Compound & Symmetry & Case & Theory & Remark & Result & measured \\
\hline
Ca6SnGeO2 & P4/mmm & P4/mmm order with 33% unlike pairs & HSEsol & doubtful: it includes the strain energy of another functional's geometry & ΔE relative to the Fm-3m configuration -3.700 meV atom⁻¹ & - \\
Ge2Al2Te5 & P-3m1 & -2.4% biaxial strain in the (0001) plane & PW91 & doubtful & D(E) averaged from about 0.2 eV below to about 0.2 eV above EF 0.161 states/eV per atom & - \\
Ti3MoCo8 & R3m & - & SevenNet-l3i5 (machine-learned potential) & - & incompressibility 211 GPa & - \\
ordered Ta0.5Nb0.5N & P3m1 & at 5 GPa & r²SCAN & - & unit-cell edge length a 3.128 Å; c 18.12 Å; density 9.790 g/cm³; mean nearest-neighbor separation 1.962 Å; smallest first-neighbour distance of nitrogen 1.950 Å; maximum first-shell bond length around nitrogen 2.107 Å & - \\
Br1 I1 Ni1 & - & ultrathin sheet & PET-OMat-S (machine-learned potential) & without LO-TO splitting & highest phonon wavenumber at q = 0 (without LO–TO splitting) 180 cm⁻¹ & - \\
Hf4SSe7 & Cm & +2.4% biaxial strain in the (100) plane, other dimensions held & LAK & doubtful & effective mass of electrons 0.61 m₀ & - \\
C1 Ge2 Si1 & R3m & at 6 GPa & LAK & - & calculated bandgap 0.00 eV & - \\
C5 Pb1 Si4 & R3m & +2.4% biaxial strain in the (0001) plane, other dimensions held & PBE+D3 & - & effective mass of electrons 0.30 m₀ & - \\
Ca2CdGe & Fmmm & +2% uniaxial strain along [001], other dimensions held & PET-OMat-S (machine-learned potential) & - & strain energy per atom 2.077 meV atom⁻¹; σ (uniaxial, tension positive) 1.224 GPa & - \\
Ga2Al3BAs6 & P3m1 & - & GGA-PBE & - & formation enthalpy -0.23 eV/atom & - \\
B1 N1 & Fmm2 & - & rev-vdW-DF2 & - & V/N 8.9 Å3/atom & B1 N1 (F-43m): volume = 5.91 Å³/atom (diffraction) \\
Pd3Ni3GeSi2 & P-6 & - & r2SCAN+rVV10 & - & D(E) averaged from about 0.2 eV below to about 0.2 eV above EF 0.235 states/eV per atom & - \\